First-principles data

1. MgZnHg4S5Se (Cm): PBEsol (remark: doubtful: the gap is so narrow that the bands may be crossed or inverted) computed energy band gap 0.12 eV
2. 1T-PdSe2 (P-3m1), at 20 GPa: HSE12s average volume per atom 16.5 Å3/atom; vs lab value: PdSe2 (Pbca) at ambient pressure: volume = 21.20 Å³/atom (diffraction)
3. HfZrNbTe6 (P3m1), +1.6% (0001) biaxial strain, out-of-plane dimension fixed: rVV10 DOS near EF (about ±0.2 eV) 0.504 states/eV per atom, elastic strain energy 4.191 meV per atom, average in-plane normal stress (+ tensile, − compressive) 1.413 GPa
4. Al2S2ClBr (Cm): LDA computed lowest direct bandgap 3.114 eV
5. SrPd2GeP (I4mm): HSE06 DOS near EF (about ±0.2 eV) 0.329 states/eV per atom
6. Li2AgPS4 (I-42m): r2SCAN+D4 formation enthalpy -0.87 eV atom⁻¹
7. MgCdSc8Zr2 (I4/mmm), biaxial ε∥ = +1.6%, (110) plane: HISS average volume per atom 24.8 Å3/atom
8. Y6Al2O (Fm-3m): HSE06 computed energy band gap 0.00 eV
9. Mo, +1% uniaxial strain parallel to [110]: r2SCAN computed energy band gap 0.00 eV; vs lab value: unstrained Mo (Im-3m): band gap = 0 eV (a metal, no gap)
10. Ti6O (P-31m), +3.6% uniaxial strain parallel to [0001]: HSE06 computed energy band gap 0.00 eV
11. Mg2PbSe3 (C2/m): HSE06 computed energy band gap 1.58 eV
12. AgIBr6 (Fm-3m): PBEsol (remark: without LO-TO splitting) highest optical phonon frequency at Γ 177 1/cm
13. La5PdSn2 (I4/mmm): LAK DOS near EF (about ±0.4 eV) 0.979 states/eV per atom
14. RbCuSeTe2 (C2/c): HSE06 computed energy band gap 0.00 eV
15. TaMnCoGa (F-43m): SG4 average volume per atom 12.7 Å3/atom
16. Mn6Bi3SeS2 (C2/m): LDA (remark: doubtful: it includes the strain energy of another functional's geometry) mixing enthalpy with respect to R-3m Mn2BiS and R-3m Mn2BiSe 5.138 meV per atom
17. NbIr3 (Pm-3m), +0.75% biaxial strain in the (001) plane: AM05 average volume per atom 14.7 Å3/atom; vs lab value: unstrained NbIr3 (Pm-3m): volume = 14.72 Å³/atom (diffraction)
18. Ta2CrRh9 (P-3m1): r2SCAN lowest zone-center optical phonon frequency (negative if imaginary) 96.90 1/cm
19. Zr3Ti3Te4 (Amm2): optB88-vdW (remark: doubtful: it includes the strain energy of another functional's geometry) formation enthalpy -0.58 eV atom⁻¹
20. NiRhCu8 (P2/m): HSE06 average volume per atom 12.0 Å3/atom
21. Rh7Ga (Fm-3m), +0.8% uniaxial strain parallel to [001]: r2SCAN (remark: without LO-TO splitting) highest optical phonon frequency at Γ 263 1/cm
22. Nb6IrRh (Pm-3): PBEsol DOS near EF (about ±0.4 eV) 0.834 states/eV per atom, G_VRH 100.2 GPa, aggregate Young's modulus Y (VRH) 262.4 GPa, largest normal-mode wavenumber at the simulation cell's Brillouin-zone center 286.2 1/cm, mixing enthalpy with respect to Pm-3n Nb3Rh and Pm-3n Nb3Ir 0.100 meV per atom, isotropic Poisson ratio (VRH) 0.309
23. CaPdAl6 (P4/mmm): vdW-DF-cx average volume per atom 19.2 Å3/atom
24. RuNiZnGa (F-43m): optB88-vdW lowest zone-center optical phonon frequency (negative if imaginary) 163.2 1/cm
25. Rb2HfCl2I4 (C2/m): PBEsol computed energy band gap 2.27 eV
26. Sn3GeS2Se6 (Pm): rVV10 mixing enthalpy with respect to Pmn21 Sn2SSe3 and Pmn21 Ge2SSe3 8.014 meV per atom
27. Mg2CdSc6In3 (C2/m): HSE06 computed energy band gap 0.00 eV
28. ZrPtSSe3 (Pm), fixed TiPtSSe3 cell: HSE12s computed lowest direct bandgap 0.871 eV
29. TlCdRhI6 (P312): HSE06 computed energy band gap 1.94 eV
30. Cs2TiF6 (P-3m1), on the lattice of Cs2HfF6: PBEsol (remark: doubtful: two programs disagree under PBEsol) refractive index difference ne − no -0.036
31. Sc2Ni2Si (Immm), biaxial ε∥ = -0.75%, (001) plane: LDA DOS near EF (about ±0.2 eV) 0.799 states/eV per atom, elastic strain energy 1.465 meV per atom, average in-plane normal stress (+ tensile, − compressive) -2.045 GPa
32. YLa2Ga3 (P4/mmm): LDA lowest zone-center optical phonon frequency (negative if imaginary) 65.04 1/cm